Simulation summary

[r²SCAN+U] MgMn2MoO6 [P1, No. 1]: formation energy per atom = -2.2 eV per atom
[r²SCAN+rVV10] CdSnSb2 [P3m1]: modulus of rigidity (G) = 13 GPa, elastic modulus (E) = 35 GPa
[r²SCAN] Ru3Pd [Pmmn, No. 59]: cell volume per atom = 14 Å^3/atom
[r²SCAN+rVV10] La2Yb2Te5 [P-4m2, No. 115] (remark: the magnetic order is undecided): maximum local moment m_max = 0.14 μB, magnetisation μ0M = 0.01 T, absolute value of the spin polarization at EF = 90 %
[r²SCAN] Sr2MgMn2P2O2 [P-3m1]: computed smallest direct band-gap energy Eg,dir = 1.49 eV
[r²SCAN] FeCu [P4/mmm]: formation energy per atom = 0.1 eV per atom [expt.: FeCu (alloy, Fm-3m): formation enthalpy 25.99 kJ/mol (DSC heat of decomposition into Fe and Cu)]
[r²SCAN] La3MnN5 [I4/mcm, No. 140]: modulus of rigidity (G) = 67 GPa, elastic modulus (E) = 174 GPa
[HSE06] Cd17Br32 [R-3m, No. 166]: computed energy gap = 1.6 eV
[r²SCAN+rVV10] Fe3Zn3As4 [P-6m2, No. 187]: cell volume per atom = 17 Å^3/atom
[GGA-PBEsol] (11-20)-oriented Sc3HfIrPt3BiSb3 surface [R3m, No. 160]: E_surf = 1.7 J/m²
[r²SCAN] Fe2Be15B2 [R-3m, No. 166]: cell volume per atom = 8 Å^3/atom
[r²SCAN] SrYGaTe4 [P21/m, No. 11]: ρ_calc = 4.85 g cm⁻³, energy relative to the most stable decomposition products = 83 meV atom⁻¹, cohesive energy per atom = 3.81 eV per atom
[r²SCAN] (102)-oriented FeNi5Ge2 surface [I41/amd, No. 141]: E_surf = 1.5 J/m²
[r²SCAN] Nb2Fe3Al [P63/mmc, No. 194]: bulk modulus K = 164 GPa
[r²SCAN] CaAlGe3 [R-3m]: formation energy per atom = -0.4 eV per atom
[r²SCAN] La2MnIrN4 [I41/a, No. 88]: computed energy gap = 0.0 eV
[r²SCAN+U] FeScRuO5 [P-1, No. 2]: formation energy per atom = -2.1 eV per atom
[r²SCAN+rVV10] FeSi3P5 [P1, No. 1]: computed energy gap = 0.0 eV
[r²SCAN+rVV10] ScGaSb2 [Pnma, No. 62]: magnetic moment = 0.0 μ_B/atom
[r²SCAN] Sc2Ag3Ge3 [Amm2, No. 38]: ρ_calc = 6.45 g cm⁻³, energy relative to the most stable decomposition products = 219 meV atom⁻¹, cohesive energy per atom = 3.77 eV per atom, electronic DOS g(EF) = 0.48 per eV per atom
[r²SCAN] V3Ga2N [P4132]: formation energy per atom = -0.7 eV per atom
[r²SCAN+rVV10] SiP2ON4 [P21, No. 4], treated as non-magnetic: cell volume per atom = 11 Å^3/atom
[r²SCAN+U] NiCoScF7 [P21/c, No. 14]: formation energy per atom = -3.1 eV per atom
[r²SCAN] Co3Rh5 [P63/mmc, No. 194] (remark: the magnetic order is undecided): maximum local moment m_max = 2.09 μB, magnetisation μ0M = 0.75 T, absolute value of the spin polarization at EF = 20 %, energy by which FM order is favored over the best competing order = 1 meV per magnetic atom
[r²SCAN] Co9H5 [I4/mmm, No. 139]: computed energy gap = 0.0 eV
[r²SCAN] Ba2AgTaO5 [Pnna]: ρ_calc = 7.45 g cm⁻³, energy relative to the most stable decomposition products = 13 meV atom⁻¹, cohesive energy per atom = 5.95 eV per atom
[r²SCAN+rVV10] LaWO5 [Cmmm, No. 65]: computed smallest direct band-gap energy Eg,dir = 0.89 eV
[HSEsol] BaSb2Te4 [P21/c, No. 14]: cell volume per atom = 35 Å^3/atom
[r²SCAN+rVV10] Ge2Bi5 [R-3m, No. 166]: magnetic moment = 0.0 μ_B/atom
[r²SCAN] (10-10)-oriented V12Cu3Ga4AlN4 surface [R3, No. 146]: E_surf = 2.6 J/m²
[r²SCAN] HfTaBC [Cmcm]: magnetic moment = 0.0 μ_B/atom
[r²SCAN] germanium(II) sulfide [P213, No. 198]: formation energy per atom = -0.2 eV per atom [expt.: GeS (Pnma): formation enthalpy -69 kJ/mol (298 K)]